Ti$_{2}$WReN$_{4}$ [P$\bar{6}$m2, No. 187] / r²SCAN / shear modulus: 218 GPa / Young's modulus: 540 GPa
Rh$_{6}$VO$_{4}$(PO$_{4}$)$_{5}$ [C2, No. 5] / r²SCAN / density: 4.49 g/cm³ / energy above competing phases: 11 meV/atom / cohesive energy: 5.13 eV/atom
ErPd5As [P4/mmm] / r²SCAN / product of λ and the phonons' mean square energy in r2SCAN: 51 meV² / logarithmic mean energy of the phonons that couple in r2SCAN: 13.0 meV
RbAuAl$_{2}$Te$_{4}$ [P2/m, No. 10] / r²SCAN / density: 4.29 g/cm³ / energy above competing phases: 65 meV/atom / cohesive energy: 3.18 eV/atom
KCa3Nb4O12 [Im-3] / r²SCAN / energy of formation: -3.01 eV/atom
NiGaAlO$_{4}$ [P4$_{1}$22, No. 91], temperature: 300 / Boltzmann equation in PET-OMat, on a structure that the potential relaxed and DFT didn't / mean lattice thermal conductivity at 300 K by the Boltzmann equation in a learned potential: 30.42 W/(m K) / lattice thermal conductivity in its best direction at 300 K by the Boltzmann equation in a learned potential: 31.32 W/(m K) / lattice thermal conductivity in its worst direction at 300 K by the Boltzmann equation in a learned potential: 29.97 W/(m K) / ratio of the best direction's lattice thermal conductivity to the worst's at 300 K by the Boltzmann equation in a learned potential: 1.04 / mean lattice thermal conductivity with one isotope of each element at 300 K by the Boltzmann equation in a learned potential: 30.96 W/(m K) / mean width of the phonons, as a share of their frequency, at 300 K by the Boltzmann equation in a learned potential: 0.82 %
Mg$_{3}$Sb$_{2}$ [Fdd2, No. 43] / r²SCAN / volume: 28.7 Å³/atom; vs observed: Mg3Sb2 (P-3m1): volume = 26.18 Å³/atom (diffraction)
Sr3CaMn2O8 [P4mm] / r²SCAN+U / free path beyond which half of the heat is carried at 300 K by the Boltzmann equation in r2SCAN+U: 18.5 nm / share of the heat-carrying phonons' scattering that is by four-phonon collisions at 300 K by the Boltzmann equation in r2SCAN+U: 12.1 %
wurtzite AlAs [P6$_{3}$mc, No. 186] / r²SCAN+rVV10 / density: 3.72 g/cm³ / energy above competing phases: 6 meV/atom / cohesive energy: 4.00 eV/atom; vs observed: AlAs (F-43m): cohesive energy = 178 kcal/mol (four-coordinate structure); AlAs (zincblende, F-43m): density = 3.76 g/cm³ (calculated from lattice parameter)
CsBa$_{2}$Pd$_{2}$Si$_{15}$ [Imma, No. 74] / r²SCAN / density: 4.04 g/cm³ / energy above competing phases: 78 meV/atom / cohesive energy: 4.35 eV/atom / states at Fermi level: 0.32 per eV per atom
LiTaO$_{2}$ [P6$_{3}$/mmc, No. 194], temperature: 300, mass of: Li, mass: 1.0 / Boltzmann equation in PET-MAD, on a structure that the potential relaxed and DFT didn't, with Li's mass set to 1 / share of the lattice thermal conductivity that is tunnelling between modes at 300 K by the Boltzmann equation in a learned potential, with one element's mass changed: 0.17 % / share of the heat-carrying phonons' scattering that is by four-phonon collisions at 300 K by the Boltzmann equation in a learned potential, with one element's mass changed: 6.0 % / free path beyond which half of the heat is carried at 300 K by the Boltzmann equation in a learned potential, with one element's mass changed: 95.9 nm / lattice thermal conductivity along a at 300 K by the Boltzmann equation in a learned potential, with one element's mass changed: 89.16 W/(m K) / lattice thermal conductivity along b at 300 K by the Boltzmann equation in a learned potential, with one element's mass changed: 89.16 W/(m K) / lattice thermal conductivity along c at 300 K by the Boltzmann equation in a learned potential, with one element's mass changed: 12.43 W/(m K)
Si$_{3}$B$_{4}$O$_{12}$ [C2, No. 5] / HSE / calculated band gap: 8.13 eV
ZnAl$_{2}$O$_{4}$ spinel [Fd$\bar{3}$m, No. 227] / DD-r²SCANH with spin-orbit coupling / calculated band gap: 7.75 eV
Sc$_{2}$GaS$_{4}$ [C2/m, No. 12] / r²SCAN / density: 3.02 g/cm³
CrVO4 [C2/m] / r²SCAN+U / largest atomic moment: 2.32 μB / magnetisation: 0.51 T / lead of parallel spins over the best other order: 1 meV per magnetic atom; vs observed: CrVO4 (CrVO4 type, Cmcm): ordered moment = 2.1 μB (for Cr, neutron diffraction)
KLaCu$_{2}$B$_{2}$S$_{6}$ [P1, No. 1] / HSE / calculated least direct gap: 3.07 eV / calculated band gap with spin-orbit coupling: 2.97 eV / density: 3.19 g/cm³ / energy above competing phases: 31 meV/atom
BaBi$_{2}$O$_{4}$ [C2/c, No. 15] / r²SCAN+rVV10 / energy of formation: -1.84 eV/atom
Sb$_{2}$O$_{3}$F$_{3}$ [R32, No. 155] / r²SCAN+rVV10 / net moment: 0.00 μB/atom
SrGe3Si4 [Cm] / r²SCAN, with independent particles / film's extinction coefficient k at 365 nm: 3.55 / film's refractive index n at 365 nm: 3.64
NiAs$_{2}$S$_{4}$ (100) surface [P2$_{1}$/c, No. 14], ISPIN = 1 / r²SCAN+rVV10 / ionization energy: 5.31 eV
Co$_{3}$AlO$_{6}$ [Pc, No. 7] / r²SCAN / volume: 8.5 Å³/atom
Sr6CaBi2F10 [I4/mmm] / r²SCAN / density: 5.21 g/cm³ / energy above competing phases: 6 meV/atom / cohesive energy: 4.93 eV/atom / states at Fermi level: 0.07 per eV per atom
Ta$_{2}$BeB$_{2}$ (310) surface [P4/mbm, No. 127] / r²SCAN / work function: 4.23 eV
TiNb$_{2}$ [P$\bar{3}$m1, No. 164] / linear response in PBEsol / electron-phonon coupling λ: 1.25